{"formula": "InGaAl₂N₄", "sg": "Cm", "xc": "HSE06", "theoretical Eg^dir [eV]": 2.945}
{"formula": "LiMgPdSn", "sg": "F4̄3m", "xc": "HISS", "density of states within about 0.2 eV of the Fermi energy [states/eV per atom]": 0.221, "avg. Fermi velocity vF [10⁵ m/s]": 11.84}
{"formula": "WFe₃Si₂", "sg": "P4/mmm", "case": "-0.75% uniaxial strain along [100]", "xc": "SevenNet-0 (machine-learned potential)", "strain-induced change in total energy [meV atom⁻¹]": 0.195, "uniaxial stress (+ tensile, − compressive) [GPa]": -0.721}
{"formula": "TlCd2BO3BrCl", "sg": "R3", "xc": "Hartree-Fock", "mean atomic volume [Å^3/atom]": 28.5}
{"formula": "Cu4SnSb", "sg": "C2/m", "case": "on the lattice of Au4SnSb", "xc": "HSE06", "remark": "doubtful: a control may not isolate what it is meant to, or may not be quite as described", "density of states within about 0.2 eV of the Fermi energy [states/eV per atom]": 0.340}
{"formula": "ZrMoS₄", "sg": "Pmmn", "xc": "r2SCAN+rVV10", "density of states within about 0.4 eV of the Fermi energy [states/eV per atom]": 0.542}
{"formula": "TaMoAuPt", "sg": "Pmmm", "xc": "SCAN+rVV10", "density of states within about 0.2 eV of the Fermi energy [states/eV per atom]": 0.777, "avg. Fermi velocity vF [10⁵ m/s]": 3.741}
{"formula": "InBiTa₂O₈", "sg": "P1̄", "case": "+0.8% biaxial strain in the (001) plane", "xc": "r2SCAN", "minimum optical phonon frequency ω_min at the Γ point (imaginary modes negative) [1/cm]": 48.55}
{"formula": "B1 AgCl", "xc": "evGW0@PBEsol", "theoretical electronic band gap [eV]": 2.34, "experiment": "band gap = 3.2 eV (298 K)"}
{"formula": "DyPtBi", "sg": "F4̄3m", "xc": "PBEsol+U+SOC", "total magnetic moment per atom [Bohr magnetons per atom]": 1.64}
{"formula": "ZrCu₂Si₂", "sg": "I4/mmm", "xc": "r2SCAN", "ΔHf [eV/atom]": -0.50}
{"formula": "6R-PbI2", "sg": "R-3m", "xc": "rev-vdW-DF2", "remark": "without LO-TO splitting", "highest optical phonon frequency at Γ [1/cm]": 111, "experiment": "PbI2 (layered hexagonal, P-3m1): highest zone-centre phonon = 94.1 cm⁻¹ (film, 300 K, Raman)"}